Calculations on rhombohedral Y2Sc2AlN5 (R3m) (-2% strain applied along the [1-100] axis) with DFT (PBEsol) (remark: without LO-TO splitting) yield a maximum zone-center phonon frequency (no LO-TO splitting) of 648 1/cm. Calculations on WCo2Cu (I4/mmm) with MACE-MPA-0 (machine-learned potential) (remark: without LO-TO splitting) yield a maximum zone-center phonon frequency (no LO-TO splitting) of 242 1/cm. With optB86b-vdW, we obtain for hexagonal SnPtS2Se2 (P-6m2) (remark: without LO-TO splitting) a maximum zone-center phonon frequency (no LO-TO splitting) of 291 1/cm. Calculations on Mn4Co3Ni (P4/mmm) with DFT (r2SCAN) (remark: without LO-TO splitting) yield a maximum zone-center phonon frequency (no LO-TO splitting) of 316 1/cm. With DFT (r2SCAN), we obtain for SOD-magnesium monoxide (remark: without LO-TO splitting) a maximum zone-center phonon frequency (no LO-TO splitting) of 708 1/cm. Experiment gives MgO (rocksalt, Fm-3m) a highest zone-centre phonon of 396 cm⁻¹ (single crystal, 300 K, infrared spectroscopic ellipsometry). Calculations on monoclinic Sc2InGaN4 (P2/m) with DFT (PBEsol) (remark: without LO-TO splitting) yield a maximum zone-center phonon frequency (no LO-TO splitting) of 649 1/cm. With r²SCAN+rVV10, we obtain for Pb2Sb2STe4 (R3m) (remark: without LO-TO splitting) a maximum zone-center phonon frequency (no LO-TO splitting) of 208 1/cm. Calculations on SrSi2 (P-3m1) with DFT (PBEsol) (remark: without LO-TO splitting) yield a maximum zone-center phonon frequency (no LO-TO splitting) of 417 1/cm.